We ran PET-OMAD-S+D3(BJ) (machine-learned potential) on In<sub>2</sub>GaSb<sub>3</sub> [#44] (remark: without LO-TO splitting) and found that its highest-frequency Γ mode without LO–TO splitting is 214 cm⁻¹.

We ran PET-OMAD-S (machine-learned potential) on MoPN<sub>3</sub> [#38] (remark: without LO-TO splitting) and found that its highest-frequency Γ mode without LO–TO splitting is 1035 cm⁻¹.

When ordered Sn<sub>0.125</sub>Si<sub>0.875</sub> [#215] is calculated with MACE-MPA-0 (machine-learned potential) (remark: without LO-TO splitting), the highest-frequency Γ mode without LO–TO splitting is 418 cm⁻¹.

When GeSi<sub>2</sub> [#12] (+3.6% uniaxial strain along [100]) is calculated with GGA-PBEsol (remark: without LO-TO splitting), the highest-frequency Γ mode without LO–TO splitting is 476 cm⁻¹.

We ran PET-OMAD-S (machine-learned potential) on Sr<sub>2</sub>Pt<sub>5</sub>Zn<sub>5</sub> [#38] (remark: without LO-TO splitting) and found that its highest-frequency Γ mode without LO–TO splitting is 248 cm⁻¹.

When α-Ge<sub>3</sub>N<sub>4</sub> (at 4 GPa) is calculated with PET-MAD-S 1.6 (machine-learned potential) (remark: without LO-TO splitting), the highest-frequency Γ mode without LO–TO splitting is 912 cm⁻¹. Measurements on Ge3N4 (Fd-3m) at ambient pressure find a highest zone-centre phonon of 854 cm⁻¹ (polycrystal, Raman).

We ran GGA-PBEsol on ordered Sc<sub>0.5</sub>In<sub>0.5</sub>N [#166] (+2% biaxial strain in the (0001) plane) (remark: without LO-TO splitting) and found that its highest-frequency Γ mode without LO–TO splitting is 585 cm⁻¹.

When SnSiGe [Cm] is calculated with SevenNet-l3i5 (machine-learned potential) (remark: without LO-TO splitting), the highest-frequency Γ mode without LO–TO splitting is 351 cm⁻¹.

We ran vdW-DF2 on ordered Mg<sub>0.5</sub>Zn<sub>0.5</sub>Se [#156] (remark: without LO-TO splitting) and found that its highest-frequency Γ mode without LO–TO splitting is 282 cm⁻¹.

When GeO<sub>2</sub> [#181] (on the lattice of TiO2) is calculated with GGA-PBEsol (remark: without LO-TO splitting), the highest-frequency Γ mode without LO–TO splitting is 822 cm⁻¹. Experimentally, unstrained GeO2 (rutile, P42/mnm) has a highest zone-centre phonon of 870 cm⁻¹ (B2g Raman).

When ordered In<sub>0.5</sub>Al<sub>0.5</sub>Sb [#156] (+1.5% uniaxial strain along [11-20]) is calculated with PET-MAD-S 1.6 (machine-learned potential) (remark: without LO-TO splitting), the highest-frequency Γ mode without LO–TO splitting is 309 cm⁻¹.

We ran PET-MAD-S 1.6 (machine-learned potential) on SSeTe5Zn7 [Cm, no. 8] (remark: without LO-TO splitting) and found that its highest-frequency Γ mode without LO–TO splitting is 288 cm⁻¹.

We ran GGA-PBE on LaLuAl<sub>2</sub>O<sub>6</sub> [#123] (remark: without LO-TO splitting) and found that its highest-frequency Γ mode without LO–TO splitting is 818 cm⁻¹.

When ordered AlP<sub>0.5</sub>As<sub>0.5</sub> [#160] is calculated with PET-MAD-S 1.6 (machine-learned potential) (remark: without LO-TO splitting), the highest-frequency Γ mode without LO–TO splitting is 413 cm⁻¹.

When a free-standing 2D crystal of CdCl<sub>2</sub> (+0.8% biaxial strain in its plane) is calculated with DFT-LDA (remark: without LO-TO splitting), the highest-frequency Γ mode without LO–TO splitting is 237 cm⁻¹.

When D022 NbAl<sub>3</sub> [#139] is calculated with GGA-PBEsol (remark: without LO-TO splitting), the highest-frequency Γ mode without LO–TO splitting is 361 cm⁻¹.